Formula; Space group; Case; expt.; Method; Remark; Result
NbBiRb2O6; Fm-3m; -; -; PBEsol; -; "Poisson's ratio (Hill average) 0.214; longitudinal speed of sound in a polycrystal 6.393 km/s; transverse speed of sound in a polycrystal 3.857 km/s; elastic Debye temperature 527.3 K"
SnTi2Ba3O9; Pmm2; uniaxial strain ε = +4.5% along [010]; -; PBEsol; doubtful; hole mass (harmonic mean over directions) 1.167 m_e
TaKO3; Cmcm; -; -; PBEsol; -; energy relative to the Pnma structure -3.83 meV/atom
NiFeVGe; F-43m; -; -; optB86b-vdW; -; calculated band gap 0.00 eV
Ta2LiNaO6; R3; -; -; SevenNet-l3i5 (machine-learned potential); -; "shear modulus (Hill average) 65.16 GPa; Young's modulus (Hill average) 161.7 GPa; elastic constant C11 194.2 GPa; elastic constant C12 45.51 GPa; elastic constant C13 63.43 GPa; elastic constant C33 204.2 GPa"
Ga2PAs; Cm; -3% biaxial strain in the (100) plane; unstrained GaP0.5As0.5 (alloy, F-43m): band gap 2.05 eV; HSE06@PBE; -; calculated band gap 1.43 eV
anti-Ruddlesden–Popper Ca4As2O; I4/mmm; -; -; PBEsol; -; hole mass (harmonic mean over directions) 0.326 m_e
cubic Si3N4; -; -; band gap 4.85 eV (powder, soft X-ray emission and absorption); MS2; -; calculated smallest direct gap 3.900 eV
YGa2; P6/mmm; -; -; PBEsol; without LO-TO splitting; highest zone-center phonon 275 cm-1
ScB2N3; Fmm2; -; -; r2SCAN+rVV10; -; hole mass (harmonic mean over directions) 1.149 m_e
VHfN2; P-6m2; -; -; PET-MAD-S 1.6 (machine-learned potential); -; "elastic constant C44 161.6 GPa; Poisson's ratio (Hill average) 0.226; longitudinal speed of sound in a polycrystal 7.008 km/s; transverse speed of sound in a polycrystal 4.168 km/s; elastic Debye temperature 637.1 K"
AlGa2PAs2; Imm2; uniaxial strain ε = +1.2% along [001]; -; HSE06@PBE; -; calculated band gap 1.76 eV